Simulation summary

Q: What does r²SCAN give for Al₂CuNi₂Ti (Amm2, no. 38)?
A: The lattice constant a is 2.781 Å, the lattice constant b is 4.221 Å and the lattice constant c is 12.93 Å.

Task: estimate the GGA-PBEsol result for Zr_Hf (next to 6 Fe, 6 Hf and 2 Rh) in RhFe₅Hf₆ (C2/m, no. 12) (substitution level 1/12).
Answer: lattice constant a 7.667 Å, lattice constant b 13.24 Å, lattice constant c 4.420 Å, mean distance from the doped site to its 14 nearest neighbours 2.901 Å and change in volume per atom 0.228 %

Task: estimate the r²SCAN result for AgRuScY (P4mm, no. 99).
Answer: lattice constant a 3.335 Å and lattice constant c 7.155 Å

Measurements on ZnCN2 (I-42d) find a = 8.805, c = 5.433 Å (single crystal, 293 K, single-crystal X-ray diffraction).
Task: estimate the HSE06 result for ZnCN2 (I-42d).
Answer: lattice constant a 8.950 Å, lattice constant c 5.367 Å, density 3.257 g/cm³, mean distance to the nearest neighbour 1.413 Å and shortest distance between two atoms 1.219 Å

Q: What does r²SCAN give for BiInZr₄ (Cmmm, no. 65)?
A: The lattice constant a is 5.306 Å, the lattice constant b is 9.854 Å, the lattice constant c is 5.291 Å, the density is 8.268 g/cm³, the mean distance to the nearest neighbour is 3.098 Å and the mean distance from Zr to its 14 nearest neighbours is 3.323 Å.

Q: What does r²SCAN+D3(BJ) give for Te substituting for S (site 4 of 6) in ZrSn4S6Se4 (P3m1) (1 in 18)?
A: The lattice constant a is 3.738 Å, the lattice constant c is 30.45 Å, the mean distance from the doped site to its 3 nearest neighbours is 2.871 Å and the change in volume per atom is 1.628 %.

Task: estimate the r²SCAN result for Bi_Pd in PdSe₂ (Pa3̄, no. 205) (substitution level 1/8).
Answer: lattice constant a 6.348 Å, mean distance from the doped site to its 6 nearest neighbours 2.936 Å and change in volume per atom 5.458 %

Task: estimate the r²SCAN result for WIrO₅ (Amm2, no. 38).
Answer: lattice constant a 3.765 Å, lattice constant b 3.915 Å and lattice constant c 12.34 Å

Q: What does r²SCAN give for ZnCd₂Te₃ (P1, no. 1)?
A: The lattice constant a is 6.398 Å, the lattice constant b is 7.856 Å and the lattice constant c is 9.070 Å.

Task: estimate the r²SCAN result for Ca_Mg in B3 MgSe (substitution level 1/27).
Answer: lattice constant a 5.970 Å, mean distance from the doped site to its 4 nearest neighbours 2.776 Å and change in volume per atom 1.151 %

Task: estimate the r²SCAN result for C_N (site 2 of 8) in In₂Zn₃Ge₃N₈ (Pm, no. 6) (substitution level 1/16).
Answer: lattice constant a 5.764 Å, lattice constant b 3.223 Å, lattice constant c 10.74 Å, mean distance from the doped site to its 4 nearest neighbours 1.988 Å and change in volume per atom 0.188 %

Q: What does r²SCAN give for AlGa₅As₃Sb₃ (Cm, no. 8)?
A: The lattice constant a is 13.84 Å, the lattice constant b is 4.176 Å and the lattice constant c is 11.81 Å.

Task: estimate the r²SCAN result for Ga₄P₂AsSb (Cm, no. 8).
Answer: lattice constant a 6.925 Å, lattice constant b 3.999 Å, lattice constant c 13.24 Å, density 4.870 g/cm³, mean distance to the nearest neighbour 2.415 Å and mean distance from As to its 4 nearest neighbours 2.458 Å

Q: What does r²SCAN give for Sn₂AsTe (R3̄m, no. 166)?
A: The lattice constant a is 4.239 Å, the lattice constant c is 21.25 Å, the density is 6.627 g/cm³, the mean distance to the nearest neighbour is 2.966 Å and the shortest distance between two atoms is 2.906 Å.

Task: estimate the r²SCAN result for Cd₆SSe₃Te₂ (Cm, no. 8).
Answer: lattice constant a 22.85 Å, lattice constant b 4.414 Å and lattice constant c 7.198 Å

Q: What does HSE06 give for Ba_Ca in CaF₂ (Pnma, no. 62) (12.5% Ba-doped)?
A: The lattice constant a is 6.108 Å, the lattice constant b is 3.696 Å, the lattice constant c is 7.110 Å, the mean distance from the doped site to its 7 nearest neighbours is 2.592 Å and the change in volume per atom is 6.396 %.

Q: What does r²SCAN give for InGaCu₂Co₂Ti₂ (P4̄m2, no. 115)?
A: The lattice constant a is 4.207 Å, the lattice constant c is 6.085 Å, the density is 8.097 g/cm³, the mean distance to the nearest neighbour is 2.566 Å and the mean distance from In to its 8 nearest neighbours is 2.660 Å.

Task: estimate the HSE06 result for CuYO₃ (Pbcm, no. 57).
Answer: lattice constant a 3.753 Å, lattice constant b 12.20 Å, lattice constant c 5.256 Å, density 5.534 g/cm³, mean distance to the nearest neighbour 1.904 Å and shortest distance between two atoms 1.792 Å

Q: What does r²SCAN give for AlZn₂Rh₄Hf (P4/mmm, no. 123)?
A: The lattice constant a is 4.290 Å and the lattice constant c is 6.151 Å.

Task: estimate the r²SCAN result for Al_Ge (site 2 of 3) in ScGe₂ (C2/c, no. 15) (substitution level 1/32).
Answer: lattice constant a 5.413 Å, lattice constant b 5.413 Å, lattice constant c 15.28 Å, mean distance from the doped site to its 8 nearest neighbours 2.832 Å and change in volume per atom -0.154 %

Task: estimate the r²SCAN result for Zn₅CdTe₆ (P3m1, no. 156).
Answer: lattice constant a 4.369 Å and lattice constant c 21.50 Å

Task: estimate the r²SCAN result for As substituting for Se in Ba2Ag2NiO2Se2 (I4/mmm) (1 in 8).
Answer: lattice constant a 4.213 Å, lattice constant c 20.01 Å, mean distance from the doped site to its 4 nearest neighbours 2.664 Å and change in volume per atom -0.500 %

Q: What does HSE06 give for SrS₃ (P4̄2₁m, no. 113)?
A: The lattice constant a is 6.736 Å, the lattice constant c is 3.964 Å, the density is 3.394 g/cm³, the mean distance to the nearest neighbour is 2.320 Å and the shortest distance between two atoms is 2.060 Å.

Q: What does r²SCAN give for C_As (site 3 of 4) in Ga₂InAs₃ (Pmm2, no. 25) (16.7% C-doped)?
A: The lattice constant a is 3.865 Å, the lattice constant b is 12.10 Å, the lattice constant c is 5.716 Å, the mean distance from the doped site to its 4 nearest neighbours is 2.091 Å and the change in volume per atom is -9.450 %.

Task: estimate the r²SCAN result for Ag_V in Cu3Au-type Ir₃V (substitution level 1/8).
Answer: lattice constant a 3.821 Å, mean distance from the doped site to its 12 nearest neighbours 2.764 Å and change in volume per atom 0.892 %

Q: What does r²SCAN give for Tl₂ThLi₂S₄ (C2/m, no. 12)?
A: The lattice constant a is 15.02 Å, the lattice constant b is 4.172 Å and the lattice constant c is 7.509 Å.

Q: What does r²SCAN give for Ru_Fe in Co₅Fe₄ (I4/mmm, no. 139) (substitution level 1/12)?
A: The lattice constant a is 8.541 Å, the lattice constant c is 2.838 Å, the mean distance from the doped site to its 8 nearest neighbours is 2.495 Å and the change in volume per atom is 1.119 %.

Task: estimate the r²SCAN result for Zr substituting for Nb in HfNbMn2 (P4/mmm) (1 in 8).
Answer: lattice constant a 3.104 Å, lattice constant c 6.233 Å, mean distance from the doped site to its 8 nearest neighbours 2.693 Å and change in volume per atom 0.894 %

Task: estimate the GGA-PBEsol result for Ni_Fe in Fe₂UB₆ (Immm, no. 71) (16.7% Ni-doped).
Answer: lattice constant a 3.089 Å, lattice constant b 6.046 Å, lattice constant c 8.175 Å, mean distance from the doped site to its 10 nearest neighbours 2.148 Å and change in volume per atom 0.328 %

Task: estimate the GGA-PBEsol result for Si substituting for As (next to 1 Al and 3 Ga) in Ga3AlN2As2 (P3m1) (1 in 8).
Answer: lattice constant a 3.514 Å, lattice constant c 12.12 Å, mean distance from the doped site to its 4 nearest neighbours 2.339 Å and change in volume per atom -0.806 %

Task: estimate the r²SCAN result for Hf substituting for In in zinc-blende InP (F-43m) (1 in 16).
Answer: lattice constant a 5.909 Å, mean distance from the doped site to its 4 nearest neighbours 2.516 Å and change in volume per atom 0.212 %

As measured, TiCl3 (R-3) has a = 6.122, c = 17.5 Å (α, hexagonal axes of rhombohedral cell) and a density of 2.66 g/cm³ (α, 293 K, pycnometry).
Task: estimate the r²SCAN+D3(BJ) result for alpha-TiCl3 (R-3) (remark: doubtful: the run may have ended in a false, metastable or unconverged electronic or spin state).
Answer: lattice constant a 5.968 Å, lattice constant c 17.45 Å, density 2.855 g/cm³, mean distance to the nearest neighbour 2.410 Å and mean spacing of the layers 5.816 Å